DFT results

Q: What does r2SCAN give for orthorhombic Ni3Pd3Sn2 in Pmm2, orthorhombic?
A: The calculated electronic band gap is 0.00 eV.

Task: estimate the MACE-MPA-0 (machine-learned potential) result for tetragonal ordered Mg0.5Hg0.25Zn0.25O in I4mm, tetragonal.
Answer: G_Hill 45.75 GPa, aggregate Young's modulus Y (VRH) 122.0 GPa, highest zone-center phonon frequency of the computed cell 528.3 cm⁻¹ and total energy minus that of the P4mm configuration in which 29% of pairs are unlike -3.455 meV atom⁻¹

Task: estimate the r2SCAN result for monoclinic Y3In2Al2GaN8 in Cm, monoclinic (+1.2% uniaxial strain along [100]).
Answer: average electron effective mass 0.65 m_e

Q: What does PET-OMAD-S (machine-learned potential) give for monoclinic Ti3PtGe4 in Pm, monoclinic?
A: The cell volume per atom is 15.8 Å^3/atom.

Q: What does PET-OMat-S (machine-learned potential) give for MnCoSeTe in P3m1 (+1.5% uniaxial strain along [0001])?
A: The total energy per atom referenced to zero strain is 0.719 meV atom⁻¹ and the uniaxial stress σ (positive in tension) is 0.840 GPa.

Task: estimate the r2SCAN result for TiVSi2 in R-3m.
Answer: E_f -0.22 eV/atom

Q: What does PBE give for hexagonal InBGe in P63/mmc, hexagonal?
A: The E_f is 0.42 eV/atom.

Task: estimate the GW (G0W0@PBE) result for Zn2TeSe in P-4m2.
Answer: calculated min. direct gap 1.615 eV
In the lab, ZnSe0.5Te0.5 (alloy, F-43m) shows a band gap of 2.12 eV.

Task: estimate the EAM (force field) result for ZrAl in P4/mmm (+1.6% uniaxial strain along [001]).
Answer: total energy per atom referenced to zero strain 0.410 meV atom⁻¹ and uniaxial stress σ (positive in tension) 0.416 GPa

Task: estimate the LDA result for TaNbO5 in Pm.
Answer: E_f -3.11 eV/atom

Q: What does LDA give for C15 ZrZn2?
A: The DOS near E_F (about ±0.2 eV) is 1.230 states/eV per atom.

Q: What does SCAN give for tetragonal HfO2 in P42/nmc, tetragonal (-1.5% biaxial strain in the (001) plane)?
A: The cell volume per atom is 10.6 Å^3/atom.
In experiments on unstrained HfO2 (P21/c), the volume is 11.53 Å³/atom (diffraction).

Q: What does rSCAN give for orthorhombic TiGeSi2O8 in Immm, orthorhombic (-1% biaxial strain in the (100) plane) (remark: doubtful: the result may have an error that comes from the set-up or the analysis)?
A: The average electron effective mass is 1.16 m_e.

Task: estimate the PBEsol result for rhombohedral CoCu3 in R-3m, rhombohedral.
Answer: magnetic moment 0.36 μB per atom

Task: estimate the PBEsol result for monoclinic TiSiO4 in P21/c, monoclinic.
Answer: E_f -2.92 eV/atom

Q: What does revPBE+D3 give for zinc-blende GaN in F-43m (+2.4% uniaxial strain along [001], other dimensions held)?
A: The total energy per atom referenced to zero strain is 5.135 meV atom⁻¹ and the uniaxial stress σ (positive in tension) is 6.199 GPa.

Task: estimate the PBEsol result for cubic Cs2AgBiCl6 in Fm-3m, cubic (on the lattice of Cs2AgInCl6) (remark: without LO-TO splitting).
Answer: highest Γ-point phonon frequency 316 cm⁻¹
Measurements on unstrained Cs2AgBiCl6 (Fm-3m) find a highest zone-centre phonon of 280 cm⁻¹ (single crystal, Raman spectroscopy at 532 nm).

Task: estimate the PBE result for orthorhombic FeAgSi2 in Pmn21, orthorhombic (at 6 GPa).
Answer: magnetic moment 0.25 μB per atom

Q: What does LDA give for trigonal ordered AlAs0.5P0.5 in P3m1, trigonal?
A: The bulk elastic modulus is 82 GPa.

Q: What does LDA give for MnP-type PtSi?
A: The DOS near E_F (about ±0.2 eV) is 0.244 states/eV per atom.

Q: What does r2SCAN give for Mg4Cr2O7 in Cmce?
A: The highest spin magnetic moment among all atomic sites is 2.810 μ_B.

Q: What does SCAN give for PbVO3 in P4mm?
A: The magnetic moment is 0.20 μB per atom.

Q: What does PBEsol give for monoclinic SnGeSiO6 in P2, monoclinic?
A: The average electron effective mass is 0.50 m_e.

Task: estimate the r2SCAN result for cubic TiGe in F-43m, cubic.
Answer: ρ 4.053 g cm⁻³, mean NN distance 2.522 Å, unit-cell edge length a 5.823 Å and ⟨d⟩ from the Ti site to its 4 NNs 2.522 Å
When TiGe (orthorhombic, Pmm2) is measured, the density is 5.86 g/cm³.

Q: What does GFN1-xTB (tight binding) give for trigonal ordered Si0.5Ge0.25Sn0.25 in P3m1, trigonal (-1% biaxial strain in the (0001) plane)?
A: The lowest zone-centre optic mode frequency (negative when imaginary) is 36.57 cm⁻¹.

Task: estimate the r2SCAN result for Ta2NbW3 in Cmmm (+2% biaxial strain in the (001) plane, other dimensions held).
Answer: mean NN distance 2.798 Å, distance from tantalum to the closest atom in its first coordination shell 2.795 Å and longest Ta bond length in the first coordination shell 2.864 Å

Task: estimate the PBEsol result for monoclinic ordered InGa0.5Al0.5Se3 in Cm, monoclinic.
Answer: calculated electronic band gap 0.60 eV

Task: estimate the GLLB-SC result for monoclinic Ga3P2As in Cc, monoclinic (-2% biaxial strain in the (001) plane).
Answer: hole conductivity effective mass (directional harmonic mean) 0.220 m_e

Q: What does Stillinger-Weber (force field) give for orthorhombic ordered Cd0.25Hg0.75S0.25Te0.75 in Pmm2, orthorhombic (+1.5% uniaxial strain along [100])?
A: The total energy per atom referenced to zero strain is 1.044 meV atom⁻¹ and the uniaxial stress σ (positive in tension) is 0.719 GPa.

Task: estimate the MACE-MPA-0 (machine-learned potential) result for tetragonal RuCoNi in I4mm, tetragonal.
Answer: lowest zone-centre optic mode frequency (negative when imaginary) 144.7 cm⁻¹

Q: What does PBEsol give for monoclinic AuIn4 in C2/m, monoclinic (-1.6% uniaxial strain along [010])?
A: The longest Au bond length in the first coordination shell is 2.808 Å and the mean transverse strain ε_trans is 0.535 %.

Task: estimate the PBE result for monoclinic ordered Sn0.5Ge0.5Si2N4 in Pm, monoclinic.
Answer: cell volume per atom 11.9 Å^3/atom